| Formula | Space group | System | Method | Remark | Result | observed |
|---|---|---|---|---|---|---|
| CsRbAl₂BrCl₅ | Imm2, No. 44 | - | MACE-MPA-0 (machine-learned potential) | doubtful: it relaxed to a cell whose proportions differ from the given one's by over 8% | cell volume per atom 34.3 Å3/atom | - |
| In₃AlPSb₃ | R3m, No. 160 | - | PET-OMat-S (machine-learned potential) | - | cell volume per atom 25.6 Å3/atom | - |
| willemite-II trisilicon tetranitride | I4̄3d, No. 220 | - | PBEsol | - | static k value 9.5 | Si3N4 (amorphous): static permittivity 7.5 (298 K) |
| fcc elemental rhodium | - | - | SCAN | - | cell volume per atom 13.7 Å3/atom | volume 13.75 Å³/atom (diffraction) |
| ScNbN2O | Cmmm | - | HSEsol | - | computed minimum direct band gap 2.596 eV | - |
| WMoRuO₉ | P4mm, No. 99 | - | SevenNet-0 (machine-learned potential) | - | lowest zone-center optical phonon frequency (negative if imaginary) -191.9 1/cm | - |
| Hf₄Ti₃N₇ | C2/m, No. 12 | - | PBEsol | - | cell volume per atom 10.6 Å3/atom | - |
| Ge3Si | C2/m | -0.8% biaxial strain in the (100) plane | PBE | - | computed minimum direct band gap 0.597 eV | - |